Calculated properties

We ran WC on tetragonal Cd<sub>2</sub>SeTe [#115] and found that its calculated band-gap energy is 0.39 eV.

We ran optB88-vdW on ZrSiC2 [P63mc] and found that its average volume per atom is 13.4 Å³ per atom.

When monoclinic Ge<sub>4</sub>SSe<sub>3</sub> [#6] is calculated with DFT (PBE), the m<sub>e</sub>* is 0.24 m0.

We ran HSE06@PBE on rhombohedral Ge<sub>2</sub>STe [#160] (+1.5% biaxial (10-10) strain at constant perpendicular cell length) and found that its calculated direct band gap is 0.667 eV.

We ran r2SCAN meta-GGA on HfPd2NiSi4 [Pm] and found that its ρ is 7.782 g/cm³, its average nearest-neighbor distance is 2.450 Å, its a is 5.778 Å, its unit cell dimension b is 3.161 Å, its unit-cell edge length c is 6.571 Å and its angle β between the conventional lattice vectors a and c is 91.40 °.

When rhombohedral Y<sub>2</sub>ScGaN<sub>4</sub> [#166] is calculated with MACE-MPA-0 (machine-learned potential) (remark: without LO-TO splitting), the highest-frequency Γ mode without LO–TO splitting is 575 cm^-1.

When monoclinic NiWO<sub>4</sub> [#13] (uniaxial [100] strain of +2.4%) is calculated with CHGNet 0.3.0 (machine-learned potential), the average volume per atom is 11.3 Å³ per atom. Experimentally, unstrained NiWO4 (P2/c) has a volume of 10.65 Å³/atom (diffraction).

When trigonal LaYO<sub>3</sub> [#156] (-1.2% biaxial strain parallel to (0001)) is calculated with DFT (PBEsol), the a is 3.734 Å, the unit-cell edge length c is 5.998 Å, the ρ is 6.324 g/cm³, the average nearest-neighbor distance is 2.302 Å and the out-of-plane strain normal to (0001) is 1.440 %.